DFT results

[EAM (force field)] hexagonal PdNi3 (space group P-6m2) (remark: without LO-TO splitting): highest zone-center phonon frequency = 287 cm-1
[SCAN] AlN, nanosheet: electron affinity = 2.14 eV
[GFN1-xTB (tight binding)] trigonal Sn3GeSi2 (space group P3m1) (remark: without LO-TO splitting): highest zone-center phonon frequency = 393 cm-1
[DFT (PBE)] Co5PdNi (space group Cm), +2% biaxial strain in the (001) plane, other dimensions held (remark: doubtful): energy relative to the unstrained cell = 12.03 meV/atom
[PET-OMAD-S (machine-learned potential)] tetragonal Bi3Cd2Ba3 (space group P-4m2) (remark: without LO-TO splitting): highest zone-center phonon frequency = 134 cm-1
[DFT (PBEsol)] hexagonal ZnSe (space group P63mc): calculated smallest direct gap = 1.236 eV; vs measured: ZnSe (sphalerite, F-43m): band gap = 2.58 eV (at Γ)
[PET-OMat-S (machine-learned potential)] zinc-blende GaN, biaxial ε∥ = -2.4%, (110) plane: lowest optical phonon at the zone centre (negative if imaginary) = 533.1 cm⁻¹
[r2SCAN meta-GGA] tetragonal GaMoAs (space group I4mm), biaxial ε∥ = +0.8%, (110) plane: density of states within about 0.2 eV of the Fermi level = 0.171 states/eV per atom, mean Fermi velocity = 3.706 10⁵ m/s
[PBE+U] EuIn2As2 (space group P63/mmc): lattice constant a = 4.292 Å, lattice constant c = 18.16 Å; vs measured: a = 4.207, c = 17.889 Å (single crystal, single-crystal X-ray diffraction)
[GW (G0W0 from PBE)] Sc2AlN3 (space group P-3m1): calculated band gap = 1.32 eV
[DFT (PBE)] Nb2Zr2N3 (space group I4/mmm): calculated band gap = 0.00 eV
[PW91] BaAl2HfO6 (space group Imm2): calculated band gap = 3.87 eV
[r²SCAN+rVV10] MoSSe, nanosheet, uniaxial ΔL/L0 = +2% along the in-plane direction orthogonal to a shortest lattice vector: calculated band gap = 1.70 eV
[DFT (PBEsol)] rhombohedral Sn2Cu3Ni3 (space group R3m): density of states within about 0.2 eV of the Fermi level = 0.455 states/eV per atom
[rVV10] monoclinic Ga8ZnNa (space group C2/m) (remark: doubtful: it includes the strain energy of another functional's geometry): formation energy = 0.00 eV/atom
[DFT-LDA] ZnInAlO4 (space group Imma): calculated band gap = 2.13 eV